* Li<sub>3</sub>AlGa<sub>2</sub>S<sub>6</sub> (space group C2, No. 5), two-dimensional structure, 3-layer slab: HSE06@PBE electron affinity (EA) 4.3 eV
* SnGeS4 (space group P2/m), sheet, 1 layer: PBE0@PBE electron affinity (EA) 5.0 eV
* PbSb2O6-type strontium metaantimonate(11-20) slab (space group P-31m, No. 162), 10.7 Å thick film: GGA-PBE electron affinity (EA) 5.1 eV
* wurtzite GaN (space group P63mc), (10-10) surface, 8.4 Å film: GGA-PBE electron affinity (EA) 4.2 eV [expt.: electron affinity 4.06 eV ((10-10) face, scanning tunnelling spectroscopy in vacuum)]